[Boltzmann equation in r2SCAN, with Mg's mass set to 65.4] orthorhombic ordered Mg0.5Zn0.5O (Pna2_1), temperature: 300, mass of: Mg, mass: 65.4: directionally averaged κ_L at 300 K from the r2SCAN phonon BTE with one element's mass altered = 42.13 W/m-K, largest principal value of the r2SCAN BTE lattice thermal conductivity tensor at 300 K with the mass of one element artificially altered = 44.96 W/m-K, r2SCAN BTE phonon thermal conductivity κ_ph in the direction of poorest heat conduction at 300 K, with one element assigned a different mass = 40.11 W/m-K, lattice thermal conductivity anisotropy κ_max/κ_min at 300 K with one element's mass changed (BTE, r2SCAN) = 1.12, isotopically pure average lattice thermal conductivity at 300 K (r2SCAN, BTE, one element's mass changed) = 47.63 W/m-K, average phonon linewidth-to-frequency ratio at 300 K from the r2SCAN Boltzmann transport equation with the mass of one element modified = 0.72 %
[r2SCAN] chalcopyrite AgGaTe2: r2SCAN Boltzmann-transport lattice thermal conductivity κ_l along the best-conducting direction at 300 K = 1.74 W/m-K
[PBEsol] Ti2CdC MAX phase, wavelength: 555, thickness: 200: b* component in CIE L*a*b* color space = -4, chroma = 4, planar-surface α_s = 47 %, luminous transmittance in daylight (200 nm film) = 0.00 %, spectral width of the hyperbolic region = 0.00 eV, reflectivity difference ΔR between polarisations at λ = 555 nm = 4 points
[Boltzmann equation in r2SCAN, with Ga's mass set to 165] tetragonal Cu3GaS4 (I-42m), temperature: 300, mass of: Ga, mass: 165.0 (remark: without scattering by electrons; metallic, and in good metals electrons carry most of the heat; the lattice part leaves out scattering by electrons, so may be too high): directionally averaged κ_L at 300 K from the r2SCAN phonon BTE with one element's mass altered = 17.04 W/m-K, largest principal value of the r2SCAN BTE lattice thermal conductivity tensor at 300 K with the mass of one element artificially altered = 17.61 W/m-K, r2SCAN BTE phonon thermal conductivity κ_ph in the direction of poorest heat conduction at 300 K, with one element assigned a different mass = 16.75 W/m-K, lattice thermal conductivity anisotropy κ_max/κ_min at 300 K with one element's mass changed (BTE, r2SCAN) = 1.05, isotopically pure average lattice thermal conductivity at 300 K (r2SCAN, BTE, one element's mass changed) = 17.80 W/m-K, lattice thermal conductivity along the a axis at 300 K from the Boltzmann transport equation in r2SCAN with the atomic mass of one element changed = 16.75 W/m-K
[r2SCAN+rVV10] Li2BeI4 (Pnma), (201) surface: surface formation energy = 0.22 J m⁻²
[r2SCAN+rVV10] rhombohedral ordered CdSe0.5S0.5 (11-20) surface (R3m): ionization potential (IP) = 6.08 eV
[r2SCAN+rVV10] rhombohedral ordered Ba0.5Sr0.5O (R-3m): atomic volume = 18.9 A^3/atom
[r2SCAN+rVV10] CuAlTe2 (I-42d): κ_L along a at 300 K (BTE, r2SCAN) = 11.14 W/m-K, BTE-calculated b-direction phonon thermal conductivity κ_ph at 300 K in r2SCAN = 11.14 W/m-K, κ_L along c at 300 K (r2SCAN-BTE) = 10.71 W/m-K, MFP below which phonons contribute 50% of κ_lat at 300 K (r²SCAN, BTE) = 198.8 nm, Tr(κ_L)/3 of the isotopically pure material at 300 K (BTE, r2SCAN functional) = 11.26 W/m-K, Γ_4ph/Γ_total of heat-carrying phonons at 300 K (r2SCAN, BTE) = 16.7 %; vs measured: thermal conductivity = 5.6 W/(m K) (300 K, less the electrons' part), thermal conductivity = 3.2 W/(m K) (chalcopyrite)
[r2SCAN] tetragonal SrMnSb2 (P4/nmm): formation energy per atom = -0.76 eV per atom
[r2SCAN] orthorhombic Pr3GaGe3 (114) surface (Imm2): surface formation energy = 0.95 J m⁻²
[r2SCAN] tetragonal AlTiN2 (P4/mmm): atomic volume = 9.0 A^3/atom
[PBEsol] monoclinic Y2AgAl3 (Cm): compression modulus = 82 GPa
[r2SCAN+rVV10] monoclinic NdScCl3 (C2/m): shear modulus = 16 GPa, Young's modulus E = 41 GPa
[r2SCAN] orthorhombic Cu2SiS3 (Cmc2_1): compression modulus = 88 GPa
[r2SCANh] rhombohedral La6WO12 (R-3): calculated minimum vertical gap between the valence and conduction bands = 4.47 eV, calculated fundamental gap including spin–orbit effects = 4.34 eV, crystal density = 6.62 g/cm3, signed distance to the hull of all other phases (positive above) = -13 meV per atom
[strained cells' levels (r2SCAN, without spin-orbit coupling)] orthorhombic MgHg2Se3 (Imm2): deformation potential Ξ of the conduction band = 3.7 eV
[HSE06] orthorhombic RbOH·H2O (Cmc2_1): calculated minimum vertical gap between the valence and conduction bands = 6.18 eV, calculated fundamental gap including spin–orbit effects = 6.11 eV
[AMSET without the carriers' screening of phonons (r2SCAN's bands fitted to HSE06's, with spin-orbit coupling)] stannite Cu2HgSiTe4 (I-42m), temperature: 900, bands: hse06, carriers: electrons, doping: 19: ratio of POP to total scattering rate for electrons in the pristine crystal at T = 900 K = 81 %, electron POP scattering rate at 900 K (undoped crystal) = 51.9 per ps, electrical conductivity at an electron concentration of 10¹⁹ cm⁻³ and 900 K (AMSET) = 186 S/cm, Seebeck coefficient calculated with AMSET at 900 K and an electron concentration of 10¹⁹ cm⁻³ = -303 μV K⁻¹
[HSE06] monoclinic Sr2P2S6 (P2_1/c): calculated minimum vertical gap between the valence and conduction bands = 4.27 eV
[r2SCAN] antifluorite Li2Te: crystal density = 3.40 g/cm3, signed distance to the hull of all other phases (positive above) = -254 meV per atom, cohesive energy per atom = 3.00 eV per atom; vs measured: density = 3.39 g/cm³ (fluorite, X-ray), cohesive energy = 2.97 eV per atom (heats of formation)
[r2SCAN] hexagonal Ti2Ge (P-62m): r2SCAN resistivity of a square wire of width 8 nm at 300 K, including any spin-orbit correction = 22.1 μΩ·cm, Drude momentum relaxation time of electrons at 300 K in r2SCAN, with any spin-orbit coupling correction included = 19.3 fs, phonon contribution to the resistivity at 77 K from Ziman's formula with the r2SCAN functional and any spin-orbit coupling (SOC) correction = 3.71 μΩ·cm, plasma frequency (r2SCAN, with any SOC correction) = 2.66 eV, relative increase in electron-phonon resistivity with temperature at 300 K in r²SCAN (spin-orbit correction included, if any) = 0.391 % per K, resistivity anisotropy ρ_max/ρ_min (r2SCAN, with any spin-orbit correction) = 5.67
[r2SCAN] monoclinic Sc2AlN (C2/c): spectral width of the hyperbolic region = 0.00 eV, chroma = 1, L* = 73, red–green coordinate a* = 0.00, b* component in CIE L*a*b* color space = -1, minimum plasma energy over polarizations = 1.19 eV
[self-consistent phonons (a learned potential corrected by r2SCAN+rVV10, on DFT's structure as the potential relaxed it when warm)] orthorhombic Mg2CdS3 (Fdd2): lowest temperature of dynamical stability from SCPH with an r2SCAN-corrected MLIP = 0.0 K, degree of anharmonicity σ at 300 K from SCPH with a machine-learned potential corrected to r2SCAN, neglecting zero-point vibrations = 0.23, static-limit frequency of the lowest-lying mode that doubles the unit cell, from SCPH at 300 K with a machine-learned potential corrected to the r2SCAN level = 24 1/cm, static ω(Γ) of the lowest optical branch at T = 300 K (SCPH, ML potential corrected to r2SCAN) = 41 1/cm, lowest optical ω_static(Γ), if polar (SCPH, 300 K, r2SCAN-corrected MLP) = 41 1/cm, static frequency of the softest supercell mode at 300 K from SCPH with an r2SCAN-corrected MLIP = 24 1/cm
[r2SCAN] tetragonal Ga2GeS (I-42d): crystal density = 4.59 g/cm3, signed distance to the hull of all other phases (positive above) = 8 meV per atom
[r2SCAN] trigonal Sr3NiOs2O9 (P-3m1): atomic volume = 12.2 A^3/atom
[r2SCAN] orthorhombic ScInS3 (Fddd): shear modulus = 33 GPa, Young's modulus E = 83 GPa
[r2SCAN with the coupling to phonons] rhombohedral Li2AgGa2 (R-3m): Sommerfeld constant from r2SCAN with any spin-orbit coupling correction included = 3.57 mJ/(mol K²)
[r2SCAN] orthorhombic AgAsSe (100) surface (Pnma): surface formation energy = 0.24 J m⁻²
[r2SCAN+rVV10] orthorhombic Sr4Cu2O7 (Cmmm): shear modulus = 34 GPa, Young's modulus E = 86 GPa
[HSE06] monoclinic NbSeSCl2 (C2/m), carriers: electrons: m_e* (HSE06, lightest direction) = 0.31 m0, maximum eigenvalue of the electron effective mass tensor at the HSE06 level = 8.82 m0, assured electron DOS mass m_de calculated with the HSE06 hybrid functional = 2.41 m0, electron complexity factor (HSE06) = 5, assured electron complexity factor (HSE06) = 5, minimum vertical separation between the two lowest conduction bands near the CBM (HSE06) = 0.59 eV
[a model fitted to full electron-phonon transport (PBEsol, on bands fitted to HSE06's)] trigonal ordered CuIn0.5Al0.5O2 (P-3m1): maximum p-type power factor (direction-averaged, from a model fitted to full matrix elements) = 29 μW/(cm K²)
[HSEsol] K2HgSnSe4 (I-42m): net magnetization = 0.00 μ_B/atom